{"compound": "ordered InSe0.75S0.25", "system": "sheet", "method": "DFT (r2SCAN)", "remark": "doubtful", "ionization potential [eV]": 6.33}
{"compound": "PdTl2Br2Cl4", "space_group": "I4/mmm", "system": "(100) surface, 6.9 Å film", "method": "DFT (r2SCAN)", "ionization potential [eV]": 7.26}
{"compound": "BeHgS2", "space_group": "I-42d", "system": "(110) surface, 5.8 Å film", "method": "TASK", "ionization potential [eV]": 6.48}
{"compound": "SiP", "space_group": "R-3m", "system": "sheet, 3 layers", "method": "vdW-DF2", "ionization potential [eV]": 5.37}
{"compound": "In3PAs2", "space_group": "Imm2", "system": "(100) surface, 8.5 Å film", "method": "DFT (LDA)", "ionization potential [eV]": 5.12}
{"compound": "Cd2Hg2STe3(11-20) surface", "space_group": "R3m", "system": "thickness t = 11.2 Å", "method": "SCAN+rVV10", "ionization potential [eV]": 5.35}
{"compound": "ZrTi2SiO8(010) surface", "space_group": "Cmmm", "system": "thickness t = 9.7 Å", "method": "N12", "ionization potential [eV]": 6.64}
{"compound": "WSi2C3(100) surface", "space_group": "I-4m2", "system": "thickness t = 4.7 Å", "method": "DFT (LDA)", "ionization potential [eV]": 5.35}
{"compound": "NaCl-type SnSe(110) surface", "system": "thickness t = 12.6 Å", "experimental value": "SnSe (orthorhombic (GeS-type, Pnma)): ionisation energy = 4.92 eV ((100) face, XPS secondary cut-off)", "method": "revTPSS", "ionization potential [eV]": 4.41}
{"compound": "vanadium selenide (V2Se3)", "space_group": "P-1", "system": "(110) slab, thickness t = 8.0 Å", "method": "hybrid DFT (HSE06)", "remark": "not the ground state; doubtful: this k-mesh is coarse for a metal", "ionization potential [eV]": 5.45}
{"compound": "cesium rubidium cadmium phosphide (CsRbCd2P2)", "space_group": "P-3m1", "system": "(11-20) slab, thickness t = 11.0 Å", "method": "DFT (PBEsol)", "ionization potential [eV]": 3.61}
{"compound": "silver gold gallium fluoride (Ag2AuGaF6)", "space_group": "C2/m", "system": "(010) slab, thickness t = 17.1 Å", "method": "r2SCAN+D3(BJ)-ATM", "ionization potential [eV]": 6.69}